Computed values

When LuTaSe4 in P2/c is calculated with r2SCAN, the CBM effective mass is 1.22 m₀.

We ran r2SCAN on tetragonal Cs2GeCl2At2 in I4/mmm and found that its harmonic mean of the directional hole effective masses is 0.541 m₀, its G_VRH is 6.42 GPa, its Young's modulus (Voigt–Reuss–Hill average) is 16.92 GPa, its second-order elastic constant C11 is 33.50 GPa and its second-order elastic constant C12 is 14.60 GPa.

We ran PBEsol on monoclinic CsK2Cr3Te6 in C2/m (ferromagnetically ordered) and found that its max. atomic spin moment m_s is 2.870 Bohr magnetons.

When AlB2-type MnB2 is calculated with r2SCAN (remark: not the ground state), the density ρ is 5.298 g/cm3, the average nearest-neighbor distance is 1.924 Å, the cell parameter a is 2.990 Å, the lattice constant c is 3.100 Å and the average Mn-site bond length (12 nearest neighbors) is 2.320 Å. Experimentally, it has a density of 5.344 g/cm³ (X-ray) and a = 3.009, c = 3.039 Å.

We ran LDA+U on 1T-Gd2CCl2 in P-3m1 and found that its max. atomic spin moment m_s is 6.883 Bohr magnetons.

We ran PBEsol on tetragonal NaNbWO6 in P-42_1m (+0.5% biaxial strain parallel to (001)) (remark: doubtful) and found that its CBM effective mass is 0.85 m₀.

When monoclinic C20H14N2S6 in P2_1/c is calculated with rVV10, the volume per atom is 11.6 Å^3/atom. Measurements on it find a volume of 12.11 Å³/atom (271 K, diffraction).

We ran EAM (force field) on tetragonal Ta2W3 in I4/mmm and found that its volume per atom is 16.6 Å^3/atom.

When orthorhombic Ba2MnSe4 in Fmmm is calculated with PET-OMat-S (machine-learned potential) (remark: not the ground state), the volume per atom is 29.0 Å^3/atom.

We ran PBEsol on rhombohedral PtAg in R-3m (-0.5% biaxial strain parallel to (0001)) and found that its density of states within about 0.2 eV of the Fermi energy is 0.694 states/eV per atom, its Fermi-surface average of v_F is 5.183 10⁵ m/s, its ΔE vs. the undeformed cell is 0.873 meV atom⁻¹ and its average in-plane normal stress (+ tensile, − compressive) is -1.820 GPa.

We ran rev-vdW-DF2 on trigonal NbMoSe4 in P-3m1 (uniaxial strain ∥ [11-20]: -3%) and found that its density of states within about 0.4 eV of the Fermi energy is 0.427 states/eV per atom, its ΔE vs. the undeformed cell is 9.337 meV atom⁻¹ and its longitudinal stress in uniaxial tension (+) or compression (−) is -4.653 GPa.

When cubic FeGa in Pm-3m (at the lattice parameters of AgGa) is calculated with r2SCAN+SOC, the magnetic moment is 1.52 Bohr magnetons per atom.

We ran HISS on triclinic MnAu2Ag6 in P-1 and found that its calculated energy band gap is 0.00 eV.

When Cu3AuS2 in R32 (+4.5% uniaxial strain along [0001], other dimensions held) is calculated with vdW-DF, the calculated energy band gap is 1.47 eV.

When rhombohedral ordered In0.2Ga0.8P0.8Sb0.2 in R3m is calculated with PET-OMAD-S (machine-learned potential), the G_VRH is 29.57 GPa, the Young's modulus (Voigt–Reuss–Hill average) is 77.41 GPa, the second-order elastic constant C11 is 116.8 GPa, the second-order elastic constant C12 is 45.64 GPa, the second-order elastic constant C13 is 36.34 GPa and the second-order elastic constant C33 is 137.5 GPa.

When tetragonal PbZrO3 in P4mm is calculated with HSE06@PBE, the calculated energy band gap is 3.18 eV.